hexagonal SrNi3Ga2 in P6/mmm by r2SCAN -> Im ε_inter at ħω = 3 eV 7.2, Im ε_inter at ħω = 5 eV 6.0
cubic NaBa2NpO6 in Fm-3m by r2SCAN shifted to the HSE06 gap -> E_onset (direct absorption, α = 10/μm) 4.25 eV, direct-transition absorption coefficient α(589 nm) 0.00 per μm, maximum theoretical PV efficiency for a 0.5-micrometer-thick absorber (direct absorption only) 0.4 %
orthorhombic CeU2O6 in Immm by r2SCAN+U -> mean Bader charge on cerium atoms 2.35 e, mean Bader charge on uranium atoms 2.69 e, mean Bader charge on oxygen atoms -1.29 e
orthorhombic Bi4Ti3O12 in Aea2 by HSE06 -> calculated energy gap 4.01 eV; vs experimental value: band gap = 3.33 eV (orthorhombic layered perovskite (Aurivillius), powder, UV-vis diffuse reflectance spectroscopy)
tetragonal Rb2OsBr5Cl in I4mm by r2SCAN+rVV10 -> Cl 3p electron count per atom (filled states) 5.4, normalized first moment of the occupied Cl 3p projected density of states about the VBM -3.63 eV
monoclinic La2HgS4 in C2/m by HSE06 -> calculated energy gap 3.08 eV
Na2AgZnF8 in P-1 by r2SCAN -> ΔH_f -2.07 eV/atom
Fe2O(BO3) in P21/c by r2SCAN+U -> Fe 3d electron count per atom (filled states) 5.9, normalized first moment of the occupied Fe 3d projected density of states about the VBM -5.28 eV, B 2p electron count per atom (filled states) 1.0, normalized first moment of the occupied B 2p projected density of states about the VBM -6.59 eV, O 2p electron count per atom (filled states) 5.1, normalized first moment of the occupied O 2p projected density of states about the VBM -4.87 eV
NbPd6Sn in P4/mmm by r2SCAN -> absorption cross section per unit volume of a small sphere in water from 400 to 700 nm 11 μm²/μm³, absorption cross section per unit volume of a small sphere in water from 700 to 1350 nm 3.0 μm²/μm³
hexagonal La3RhPdPtSn3 in P-6 by r2SCAN -> density of states at the Fermi level with spin-orbit coupling 0.31 per eV per atom
orthorhombic Sc2HfIr3Ge3 in Amm2, 193Ir Mössbauer spectrum by r2SCAN -> mean IS (vs. metallic Ir) -0.17 mm/s
SrYAgS3 in Pnma by r2SCAN -> DOS effective mass m_d* of the conduction band 0.85 m0, effective density of states in the conduction band at 300 K 2e+19 per cm³, energy difference between the first and second conduction bands 0.16 eV, hole effective mass m_h* 1.1 m0, m*_DOS,h 1.4 m0, effective density of states for holes at T = 300 K 4.3e+19 per cm³
monoclinic Mo2Cr4Ge3C3 in C2/c by r2SCAN -> mean Bader charge on molybdenum atoms 1.06 e, mean Bader charge on chromium atoms 1.05 e, mean Bader charge on germanium atoms -0.57 e, mean Bader charge on carbon atoms -1.54 e
orthorhombic Sc2Cu4Zn5 in Fmmm by r2SCAN -> average volume per atom 15.3 A^3/atom
HgGa2I2 in R-3m by r2SCAN+rVV10 shifted to the HSE06 gap -> RI at 589 nm (polarization ⊥ c) 5.32, refractive index n_c at 589 nm 3.77
orthorhombic Y2Cr3O12 in Fddd by r2SCAN -> bulk modulus divided by modulus of rigidity 2.40, longitudinal speed of sound 5.61 km s⁻¹, sound velocity v_T (shear mode) 2.90 km s⁻¹, Debye sound velocity v_D 3.25 km s⁻¹, T_D 402 K, κ_L,min 1.1 W m-1 K-1
tetragonal Sc2RuGe2 in P4/mbm by r2SCAN -> absorption cross section per unit volume of a small sphere in water from 400 to 700 nm 13 μm²/μm³, absorption cross section per unit volume of a small sphere in water from 700 to 1350 nm 6.0 μm²/μm³
perovskite-type PrRh3B by r2SCAN -> total magnetization excluding 4f moments 0.62 μB per formula unit, magnetization excluding 4f moments 0.094 T, percent spin polarization at the Fermi level excluding 4f moments -20
triclinic C7H7N5O3 in P-1 by r2SCAN+rVV10 shifted to the HSE06 gap -> principal refractive index at 589 nm (21° from a) 1.58, refractive index at 589 nm in a direction 12° from the b axis 1.98, index of refraction at 589 nm for light polarized 13° from the c-axis 2.03
RbKUF6 in P-31c by r2SCAN+U -> DOS effective mass m_d* of the conduction band 28 m0, effective density of states in the conduction band at 300 K 3.7e+21 per cm³, energy separation to the next conduction band of the same spin 0.00 eV, absolute energy difference between the majority- and minority-spin conduction band edges 0.63 eV, m*_DOS,h 31 m0, effective density of states for holes at T = 300 K 4.3e+21 per cm³
monoclinic Mn2Zr3Se8 in C2/m by HSE06 -> calculated energy gap 1.15 eV
tetragonal Ba2RuZnN in P4/mmm by r2SCAN+rVV10 -> elastic tensor component C11 105 GPa, elastic tensor component C12 14.0 GPa, elastic tensor component C13 26.9 GPa, elastic tensor component C33 278 GPa, elastic tensor component C44 21.4 GPa, elastic tensor component C66 10.7 GPa
tetragonal Ca2Pt7InP3 in I-4m2 by r2SCAN -> elastic tensor component C11 230 GPa, elastic tensor component C12 126 GPa, elastic tensor component C13 128 GPa, elastic tensor component C33 237 GPa, elastic tensor component C44 54.8 GPa, elastic tensor component C66 42.3 GPa
KPuP2S7 in P21/c by r2SCAN -> closest P–S contact distance 2.01 Å, closest Pu–S contact distance 2.88 Å, closest K–S contact distance 3.28 Å